LDA run on Mo₄SSe₃Te₄ [P3m1] finished: ΔEf = -0.5 eV atom⁻¹
r2SCAN+D3(BJ) run on cubic dilithium sulfide (remark: without LO-TO splitting) finished: top zone-centre optical mode = 396 cm-1; vs expt.: highest zone-centre phonon = 373 cm⁻¹ (powder, Raman spectroscopy)
PBE run on hcp Fe [P63/mmc] (remark: doubtful) finished: stiffness matrix element C13 = 148.5 GPa, stiffness matrix element C33 = 599.2 GPa, stiffness matrix element C44 = 167.3 GPa, isotropic Poisson ratio (VRH) = 0.241, isotropic aggregate VP = 7.647 km s⁻¹, polycrystalline shear wave velocity = 4.468 km s⁻¹; vs expt.: Fe (Im-3m): Poisson's ratio = 0.29 (Armco iron), longitudinal speed of sound = 5.95 km/s (polycrystal, 295 K); Fe (bcc, Im-3m): transverse speed of sound = 3.236 km/s (polycrystal)
HSE06@PBE run on moly disulfide (MoS₂), isolated sheet finished: E_vac − E_CBM = 3.7 eV